DFT results

Task: estimate the PBEsol result for Ag5Cr (space group Cmmm).
Answer: ΔEf 0.21 eV per atom

Task: estimate the r2SCAN result for Ag3PSe4 (space group Pmn21) (+1.5% biaxial strain parallel to (001)).
Answer: average electron effective mass 0.18 m_0

Q: What does r2SCAN give for Ag4AuCuNb2Te8 (space group I-4m2)?
A: The calculated VBM–CBM gap is 1.18 eV.

Task: estimate the r2SCAN result for post-perovskite magnesium metagermanate (+2% biaxial strain parallel to (100)).
Answer: median optical excitation energy 11.17 eV, strain energy per atom 9.638 meV per atom and average in-plane stress (tensile positive) 8.671 GPa

Q: What does LDA give for B2CoMn (space group Pmc21) (at a pressure of 4 GPa)?
A: The net spin moment is 0.20 μ_B/atom.
Experiment gives Co0.5Mn0.5B (alloy, Pnma) at ambient pressure a saturation moment per atom of 0.4245 μB (VSM).

Task: estimate the PBEsol result for Ag2PbSSe2 (space group Cmc21).
Answer: cell volume per atom 26.8 Å^3/atom

Task: estimate the HSE06 result for Ba2GaNbO6 (space group P4/mmm) (-1.6% uniaxial strain along [100]).
Answer: calculated direct band gap 2.576 eV, strain energy per atom 2.755 meV per atom and σ_uniaxial (tensile > 0) -4.344 GPa

Task: estimate the PET-OMat-S (machine-learned potential) result for AsCrPd5 (space group P4/mmm) (remark: not the ground state).
Answer: lowest optical phonon frequency at Γ (imaginary shown as negative) 91.62 1/cm

Q: What does r²SCAN-L give for Cs2O6PtTe (space group P-3m1)?
A: The ΔEf is -1.28 eV per atom.

Q: What does PBEsol give for CrPPt5 (space group P4/mmm) (ferromagnetic (110) sheets with alternating magnetization)?
A: The cell volume per atom is 14.8 Å^3/atom.

Task: estimate the HSE06 result for Al7P6Sb (space group Cm) (under uniaxial strain of -0.75% in the [010] direction).
Answer: calculated direct band gap 1.139 eV

Q: What does TPSSh give for AuCs4H3 (space group Fmmm) (Fmm2 ordered phase) (remark: doubtful: it includes the strain energy of another functional's geometry)?
A: The energy difference ΔE with respect to the Pmmm ordered configuration is 1.904 meV per atom.